DFT results

When Ca2Cl4GeI (P-3m1, No. 164) is calculated with HSE, the theoretical direct band gap is 0.29 eV.

When MnO3V (Cc, No. 9) is calculated with r²SCAN+U, the volumetric mass density is 4.88 g cm⁻³.

We ran PBEsol+U+V (U and V by linear response) on CaCl6MnNa2 (R-3, No. 148) (element: Mn) and found that its band gap calculated with PBEsol+U+V is 4.34 eV.

When AuF6KNi (I-4m2, No. 119) (transition: Néel) is calculated with r²SCAN+U fit to orders, the T_N^MF (total-energy mapping) is 89 K, the Curie–Weiss temperature ΘCW from exchange parameters fitted to magnetic orderings is -168 K, the width of the magnon spectrum from mapping the energies of magnetic orders onto a spin model is 33 meV and the spin-wave velocity (total-energy mapping) is 28.3 km s⁻¹.

When GaZr2 (I4/mcm, No. 140) is calculated with GGA-PBE, the bulk modulus K is 108 GPa.

We ran HSE on SrCaSi2N4 (C2) and found that its theoretical bandgap energy is 5.06 eV.

We ran r²SCAN+rVV10 on HgSb2Te5Tl2 (R3m, No. 160) and found that its net spin moment is 0.00 μB per atom.

When CoTa3 (I-42m, No. 121) is calculated with GGA-PBE, the formation energy is -0.12 eV atom⁻¹.

We ran HSE on rock-salt sodium bromide and found that its theoretical direct band gap is 5.50 eV. Experimentally, it has an optical gap of 6.7 eV (lowest absorption peak).

We ran r²SCAN+U on BFeLi2O4 (I2_12_12_1, No. 24) and found that its formation energy is -2.18 eV atom⁻¹.

We ran r²SCAN+rVV10 on Be4F6O (Pmn2_1, No. 31) and found that its net spin moment is 0.00 μB per atom.

When CaPdSr (F-43m, No. 216) is calculated with HSE, the theoretical bandgap energy is 0.00 eV.

We ran the Hubbard-I limit (on PBEsol, with multiplets scaled to measurement) on SmAu2Ge2 (P4/nmm) and found that its E(empty 4f) − EF is 0.49 eV and its valency of the lanthanide ion within Hubbard-I is 3.

We ran r²SCAN on AgAuCl6Cs2 (I4/mmm, No. 139) and found that its net spin moment is 0.00 μB per atom.

We ran r²SCAN+rVV10 on CoTeCl (P63/mmc) and found that its V/N is 22.6 Å³/atom.

We ran GGA-PBE on Sr2CrN3 (P-1) and found that its net spin moment is 0.00 μB per atom.

When NNaSn (P6_3mc, No. 186) is calculated with r²SCAN+rVV10, the volumetric mass density is 4.96 g cm⁻³, the energy above the lowest-energy combination of other phases is 18 meV/atom and the cohesive energy is 3.34 eV atom⁻¹.

We ran r²SCAN+rVV10 on FIn3O4 (C2/m, No. 12) and found that its formation energy is -1.95 eV atom⁻¹.

We ran HSE on BiNaPbTe3 (Cm, No. 8) and found that its theoretical bandgap energy is 0.81 eV.

We ran r²SCAN+D4 on Pt3O4F4 (C2/m) and found that its net spin moment is 0.00 μB per atom.

We ran r²SCAN+U on Sr2CoMnO5 (Ima2) and found that its volumetric mass density is 5.14 g cm⁻³ and its energy above the lowest-energy combination of other phases is 51 meV/atom.

We ran the RPA on formation and cohesion (on PBEsol's orbitals) on cubic strontium zirconate (Pm-3m, No. 221) and found that its cohesive energy E_coh from ACFDT-RPA is 6.42 eV atom⁻¹.

We ran GGA-PBE on Ca2Cs3H6 (I4/mmm, No. 139) and found that its formation energy is -0.28 eV atom⁻¹.

When Al6Hf4Mg3 (P6/mmm, No. 191) is calculated with r²SCAN, the V/N is 19.2 Å³/atom.

When CCa2F2O3 (Ama2, No. 40) is calculated with GGA-PBE, the volumetric mass density is 2.80 g cm⁻³, the energy above the lowest-energy combination of other phases is 47 meV/atom and the cohesive energy is 5.77 eV atom⁻¹. When CCa2F2O3 (brenkite, Pbcn) is measured, the density is 3.1 g/cm³ (specific gravity).

We ran r²SCAN on manganese ditelluride (I4_1/amd, No. 141) and found that its formation energy is -0.22 eV atom⁻¹. When MnTe2 (Pa-3) is measured, the formation enthalpy is -125 kJ/mol (at 298 K, from electromotive forces at 300–450 K).

We ran r²SCAN+U+rVV10 on potassium nickel trichloride (P6_3/mmc, No. 194) and found that its maximum on-site magnetic moment is 1.66 μ_B, its μ_0M_s is 0.00 T and its energy by which FM order is favored over the best competing order is -9 meV per magnetic atom.

We ran r²SCAN on BLi2N2Na (Pnnm, No. 58) and found that its volumetric mass density is 2.03 g cm⁻³, its energy above the lowest-energy combination of other phases is -24 meV/atom and its cohesive energy is 4.21 eV atom⁻¹.

We ran r²SCAN on Ba2Ca(BO3)2 (C2/m) and found that its volumetric mass density is 4.70 g cm⁻³, its energy above the lowest-energy combination of other phases is -35 meV/atom and its cohesive energy is 6.33 eV atom⁻¹.

We ran r²SCAN on Al4V3Zn5 (I4/mmm, No. 139) and found that its maximum on-site magnetic moment is 0.93 μ_B, its μ_0M_s is 0.00 T, its absolute spin polarisation at the Fermi level is 0.0 % and its energy by which FM order is favored over the best competing order is -4 meV per magnetic atom.

When FeNbSe2 (P3m1, No. 156) is calculated with r²SCAN+rVV10, the net spin moment is 0.00 μB per atom.

When Sr8Ni (I-4m2) is calculated with r²SCAN, the maximum on-site magnetic moment is 0.21 μ_B, the μ_0M_s is 0.01 T and the absolute spin polarisation at the Fermi level is 22 %.